Q: What does r2SCAN meta-GGA give for trigonal Mg₃NiAlMo₆N₁₂ in P312 (remark: the magnetic order is undecided)?
A: The largest atomic moment is 1.48 μB, the magnetisation is 0.10 T, the size of the spin polarisation at Fermi level is 2 % and the lead of parallel spins over the best other order is 0.0 meV per magnetic atom.

Task: estimate the r2SCAN meta-GGA result for Cr2Mn3SiC in Fd-3m.
Answer: largest atomic moment 2.81 μB, magnetisation 0.37 T and size of the spin polarisation at Fermi level 57 %

Task: estimate the r²SCAN+U result for monoclinic KY₂NiO₄ in C2/m.
Answer: largest atomic moment 0.94 μB, magnetisation 0.00 T and lead of parallel spins over the best other order -3.4 meV per magnetic atom

Task: estimate the r2SCAN meta-GGA result for monoclinic Sr₃IrO₅ in P2₁ (remark: the magnetic order is undecided).
Answer: largest atomic moment 0.47 μB and magnetisation 0.09 T

Q: What does r2SCAN meta-GGA give for trigonal Nb₄V₃Mn₁₁ in P3̄m1?
A: The largest atomic moment is 2.97 μB, the magnetisation is 0.20 T and the size of the spin polarisation at Fermi level is 6 %.

Q: What does r2SCAN meta-GGA give for monoclinic Bi₂CuO₆ in P2₁/c?
A: The largest atomic moment is 0.79 μB, the magnetisation is 0.12 T, the size of the spin polarisation at Fermi level is 84 % and the lead of parallel spins over the best other order is 8 meV per magnetic atom.

Task: estimate the r²SCAN+U result for orthorhombic Fe₃GaO₆ in Ima2.
Answer: largest atomic moment 3.96 μB, magnetisation 1.07 T and lead of parallel spins over the best other order -113 meV per magnetic atom

Q: What does r2SCAN meta-GGA give for monoclinic NaFeCr₄S₈ in Cm?
A: The largest atomic moment is 3.45 μB, the magnetisation is 0.31 T and the lead of parallel spins over the best other order is -95 meV per magnetic atom.

Q: What does r²SCAN+rVV10 give for orthorhombic K₃TiMnFeAs₄ in Aem2?
A: The largest atomic moment is 4.02 μB, the magnetisation is 0.00 T, the size of the spin polarisation at Fermi level is 0.00 % and the lead of parallel spins over the best other order is -166 meV per magnetic atom.

Q: What does HSE06 hybrid DFT give for monoclinic MgNi₄MnO₇ in C2/m (remark: the magnetic order is undecided)?
A: The largest atomic moment is 2.69 μB, the magnetisation is 0.28 T and the lead of parallel spins over the best other order is -69.1 meV per magnetic atom.

Task: estimate the r2SCAN meta-GGA result for ScMoO2 in P-1.
Answer: largest atomic moment 1.32 μB

Task: estimate the r²SCAN+U result for monoclinic Cu₄Mn₃FeIn₈O₂₀ in Pm.
Answer: largest atomic moment 4.03 μB, magnetisation 0.00 T and lead of parallel spins over the best other order -56 meV per magnetic atom

Task: estimate the r2SCAN meta-GGA result for monoclinic Mn₂W₂O₉ in C2/c.
Answer: largest atomic moment 3.14 μB, magnetisation 0.00 T and lead of parallel spins over the best other order -83 meV per magnetic atom

Task: estimate the r2SCAN meta-GGA result for hexagonal TiMnGe in P6̄2m.
Answer: largest atomic moment 3.38 μB, magnetisation 0.66 T, size of the spin polarisation at Fermi level 22 % and lead of parallel spins over the best other order 118 meV per magnetic atom

Q: What does r²SCAN+U give for hexagonal LiFe₃Pt₂O₉ in P6₃/mcm?
A: The largest atomic moment is 3.78 μB, the magnetisation is 0.36 T and the lead of parallel spins over the best other order is -252 meV per magnetic atom.

Task: estimate the r2SCAN meta-GGA result for YMgCo4 in F-43m.
Answer: largest atomic moment 1.72 μB, magnetisation 0.75 T, size of the spin polarisation at Fermi level 65 % and lead of parallel spins over the best other order 64 meV per magnetic atom
Experimentally, it has an ordered moment of 1 μB (for Co, spontaneous magnetization per Co atom).

Task: estimate the r2SCAN meta-GGA result for Cr4Si3 in P-1 (remark: the magnetic order is undecided).
Answer: largest atomic moment 2.73 μB, magnetisation 0.16 T, size of the spin polarisation at Fermi level 18 % and lead of parallel spins over the best other order -43 meV per magnetic atom

Q: What does r2SCAN meta-GGA give for tetragonal LuScCr₄Si₄ in P4/mmm?
A: The largest atomic moment is 2.69 μB, the magnetisation is 0.00 T, the size of the spin polarisation at Fermi level is 0.00 % and the lead of parallel spins over the best other order is -360 meV per magnetic atom.

Task: estimate the r2SCAN meta-GGA result for CoCuGa2 in Fm-3m.
Answer: largest atomic moment 0.88 μB, magnetisation 0.00 T, size of the spin polarisation at Fermi level 0.00 % and lead of parallel spins over the best other order -33 meV per magnetic atom

Task: estimate the r2SCAN meta-GGA result for tetragonal CrCoIrPdPtZn₃ in P4mm.
Answer: largest atomic moment 2.80 μB, magnetisation 0.20 T, size of the spin polarisation at Fermi level 15 % and lead of parallel spins over the best other order -72 meV per magnetic atom

Task: estimate the r²SCAN+U result for hexagonal Fe₂MoO₆ in P6₃/m.
Answer: largest atomic moment 3.87 μB, magnetisation 0.00 T and lead of parallel spins over the best other order -198 meV per magnetic atom

Task: estimate the r²SCAN+rVV10 result for orthorhombic NbPdS₃ in Pmma (remark: the magnetic order is undecided).
Answer: largest atomic moment 0.14 μB, magnetisation 0.02 T, size of the spin polarisation at Fermi level 33 % and lead of parallel spins over the best other order 1 meV per magnetic atom

Q: What does r2SCAN meta-GGA give for orthorhombic FeSi₂ in Pmmn?
A: The largest atomic moment is 0.96 μB and the size of the spin polarisation at Fermi level is 0.00 %.

Task: estimate the r2SCAN meta-GGA result for trigonal VRu₃Ge₂ in P3̄m1.
Answer: largest atomic moment 1.06 μB, magnetisation 0.00 T, size of the spin polarisation at Fermi level 0.00 % and lead of parallel spins over the best other order -7 meV per magnetic atom

Q: What does r2SCAN meta-GGA give for Fe13Sn3 in Pm-3m?
A: The largest atomic moment is 2.94 μB, the magnetisation is 1.86 T, the size of the spin polarisation at Fermi level is 31 % and the lead of parallel spins over the best other order is 108 meV per magnetic atom.

Task: estimate the r2SCAN meta-GGA result for tetragonal NbVMn₆ in P4/mmm.
Answer: largest atomic moment 3.85 μB, magnetisation 0.22 T and size of the spin polarisation at Fermi level 4 %

Q: What does r2SCAN meta-GGA give for hexagonal ThMn₃Ga₂ in P6/mmm?
A: The largest atomic moment is 3.60 μB, the magnetisation is 0.00 T, the size of the spin polarisation at Fermi level is 0.00 % and the lead of parallel spins over the best other order is -51 meV per magnetic atom.

Task: estimate the r2SCAN meta-GGA result for cubic VCoSb in F4̄3m.
Answer: largest atomic moment 1.56 μB, magnetisation 0.24 T and size of the spin polarisation at Fermi level 100 %
In experiments on VCoSb (F-43m), the saturation moment per atom is 0.06 μB (C1_b half-Heusler).

Task: estimate the r2SCAN meta-GGA result for monoclinic ordered FeGa₁.₅Al₂.₅ in C2.
Answer: largest atomic moment 0.86 μB, magnetisation 0.00 T, size of the spin polarisation at Fermi level 0.00 % and lead of parallel spins over the best other order -15 meV per magnetic atom

Task: estimate the r2SCAN meta-GGA result for monoclinic La₃V₆Ge₅ in P2/m.
Answer: largest atomic moment 1.21 μB, magnetisation 0.00 T, size of the spin polarisation at Fermi level 0.00 % and lead of parallel spins over the best other order -32.8 meV per magnetic atom

Task: estimate the DFT (PBEsol) result for tetragonal SmCr₂Si₂ in I4/mmm (remark: 4f moments left out).
Answer: largest atomic moment 1.82 μB, magnetisation 0.00 T, size of the spin polarisation at Fermi level 0.00 % and lead of parallel spins over the best other order -129 meV per magnetic atom

Q: What does r²SCAN+U give for Cr5O12 in R-3?
A: The largest atomic moment is 2.28 μB, the magnetisation is 0.00 T and the lead of parallel spins over the best other order is -16 meV per magnetic atom.